Simulation summary

bcc Na, (111) in-plane biaxial strain of -2.25% by r2SCAN+D3(BJ)-ATM (remark: doubtful: the k-mesh, or the interpolation on it, may be too coarse) => atomic volume 35 Å3/atom [lab value: unstrained Na (Im-3m): volume = 37.71 Å³/atom (5 K, diffraction)]
Al₂NP in #31, (001) in-plane biaxial strain of +3% by GW (G0W0@r2SCAN) => computed E_g 1.4 eV
Na2SnZrSe2S2 in P2/m by HSE06 hybrid DFT (remark: doubtful: the gap is so narrow that the bands may be inverted) => average electron effective mass 0.53 mₑ
Au-Cu-In compound Au₃Cu₂In in #187 by r2SCAN meta-GGA => isotropically averaged Drude plasma energy 6.878 eV, ħω_p,ab 6.998 eV, free-carrier plasma energy in the c direction 6.629 eV, directionally averaged resistivity–mean free path product 11.24 10⁻¹⁶ Ω m², in-plane ρ_0 × λ (⊥ c) 10.32 10⁻¹⁶ Ω m², c-axis resistivity scaling figure of merit (ρ_0λ) 13.67 10⁻¹⁶ Ω m²
ZnK₂RbCsP₂ in #160 by r2SCAN+D4 => harmonic mean of the directional hole effective masses 1.627 mₑ
Ag-Ir-Cu-Al compound AgIr₂CuAl₄ in #99 by PET-OMat-S (machine-learned potential) (remark: without LO-TO splitting) => maximum zone-center phonon frequency (no LO-TO splitting) 390 1/cm
Rb3K3TeS2Se3 in R3, +0.75% uniaxial strain along [1-100] by PET-OMat-S (machine-learned potential) (remark: without LO-TO splitting) => maximum zone-center phonon frequency (no LO-TO splitting) 347 1/cm
NaAlSeS in C2 by GGA-PBEsol (remark: doubtful) => harmonic mean of the directional hole effective masses 0.626 mₑ
Fe-Pd compound FePd in #141, (001) in-plane biaxial strain of +1%, no out-of-plane cell relaxation by HSE06 hybrid DFT => total magnetic moment per atom 1.8 μB per atom [lab value: unstrained Fe0.5Pd0.5 (alloy, Fm-3m): saturation moment per atom = 1.604 μB]
CaPdGa2Si in Imm2 by r2SCAN meta-GGA => theoretical density 5.728 g cm⁻³, mean NN distance 2.598 angstrom, unit-cell edge length a 4.085 angstrom, unit-cell edge length b 4.182 angstrom, mean distance between the palladium site and the 4 closest atoms 2.527 angstrom
Lu-Cu-In compound LuCu₄In in #216, (001) in-plane biaxial strain of +2.4% by r2SCAN+SOC => atomic volume 15 Å3/atom
Ag-Sn compound Ag₅Sn in #189, (0001) in-plane biaxial strain of -1% by r2SCAN+D3(BJ) => computed E_g 0.0 eV
CoPt₃O₆ (cobalt platinum oxide) in #65, at 4 GPa by HSE06 hybrid DFT (remark: not the ground state) => computed E_g 1.3 eV
Ti-Mo-Pt-Al compound Ti₃Mo₃PtAl in #146 by GGA-PBEsol => min. optical phonon freq. at Γ (imag. as negative) 118.7 1/cm, ρ_ab (phonon-limited, 300 K) 140.4 uOhm cm, 300 K lattice-scattering resistivity along c 119.8 uOhm cm, electron-phonon coupling constant λ 0.551, electronic mean free path at T = 300 K 1.728 nm
TeO2 in C2, +1.5% biaxial strain in the (100) plane by r2SCAN+SOC => energy difference ΔE with respect to the unstrained lattice 1.288 meV atom⁻¹, ⟨σ_∥⟩ (tension positive) 0.851 GPa
NaGeSb in #186 by r2SCAN meta-GGA => atomic volume 28 Å3/atom
Pd-Cd-Au compound PdCdAu₂ in #22 by r2SCAN+SOC => atomic volume 17 Å3/atom
Zn5S2Se3 in R3m by r2SCAN meta-GGA => atomic volume 21 Å3/atom
W4Mo in Fmmm, +0.8% uniaxial strain along [010] by GGA-PBEsol (remark: without LO-TO splitting) => maximum zone-center phonon frequency (no LO-TO splitting) 241 1/cm
Pb₂AlNbO₆ (lead aluminum niobium oxide) in #225, sheared by +1.2% between the [001] and [110] axes by r2SCAN meta-GGA => energy difference ΔE with respect to the unstrained lattice 0.625 meV atom⁻¹, shear component of the stress tensor 1.383 GPa
RuRb₂ClBr₅ in #107 by optB88-vdW => mean density of states in a window of roughly ±0.2 eV centred on E_F 0.627 states/eV per atom, spin polarisation in the vicinity of the Fermi level -99.68 %, largest on-site spin moment 1.379 μ_B
ZrRu2In in Cmmm by r2SCAN meta-GGA => theoretical density 10.05 g cm⁻³, mean NN distance 2.794 angstrom, mean bond length at the Zr site for 8-fold coordination 2.792 angstrom
Mn-Pt compound MnPt₅ in #65, (010) in-plane biaxial strain of +2%, no out-of-plane cell relaxation by HSE06 hybrid DFT => computed E_g 0.0 eV
Al₂In₂PSb₃ in #160, (0001) in-plane biaxial strain of -3%, no out-of-plane cell relaxation by LAK => mean density of states in a window of roughly ±0.2 eV centred on E_F 0.025 states/eV per atom
In-Ni-Sn compound InNi₂Sn in #123 by PET-OMat-S (machine-learned potential) => formation enthalpy -0.1 eV/atom
AlInN2 in P-4m2, +2% uniaxial strain along [100] by SOGGA11 => min. optical phonon freq. at Γ (imag. as negative) 200.9 1/cm
Ir-Cd-Al compound Ir₂CdAl in #123 by rev-vdW-DF2 => formation enthalpy -0.3 eV/atom
AgCdHgGaTe4 in I-4 by PET-OMAD-S (machine-learned potential) => bulk elastic modulus 44 GPa
D022 Al₃V, +0.8% strain applied along the [100] axis by MACE-MPA-0 (machine-learned potential) => min. optical phonon freq. at Γ (imag. as negative) 195.1 1/cm
W-Mo-Ru compound W₃Mo₂Ru in #123 by PET-OMAD-S (machine-learned potential) => bulk elastic modulus 289 GPa
Li-Ta-Pt-Zn compound LiTaPtZn in #216 by GGA-PBEsol => harmonic mean of the directional hole effective masses 0.306 mₑ
HfZr₅Al₃N₃ (hafnium zirconium aluminum nitride) in #8 by r2SCAN meta-GGA => atomic volume 16 Å3/atom